orthorhombic PdSe₂; r²SCAN+rVV10; formation enthalpy: -0.31 eV per atom
Ga8Se [I4/mmm]; GGA-PBEsol; formation enthalpy: 0.02 eV per atom
orthorhombic SbSe₂Y₃ [Immm]; r2SCAN meta-GGA; formation enthalpy: -1.81 eV per atom
orthorhombic Cu₂O₅Y₂ [Pnma]; r²SCAN+U; formation enthalpy: -2.51 eV per atom; vs observed: Cu2O5Y2 (Pna21): formation enthalpy -2210 kJ/mol (powder, 298.15 K)
tetragonal Ga₂Se₂Te [I4₁md]; r²SCAN+rVV10; formation enthalpy: -0.60 eV per atom
cubic AsTi [Fm3̄m]; r2SCAN meta-GGA; formation enthalpy: -0.96 eV per atom; vs observed: AsTi (P63/mmc): formation enthalpy -35.8 kcal/mol (298 K)
tetragonal AlCuHg₂S₄ [I4̄]; HSE06 hybrid DFT; formation enthalpy: -0.61 eV per atom
tetragonal MgTe₂Zn [P4̄m2]; r2SCAN meta-GGA; formation enthalpy: -0.80 eV per atom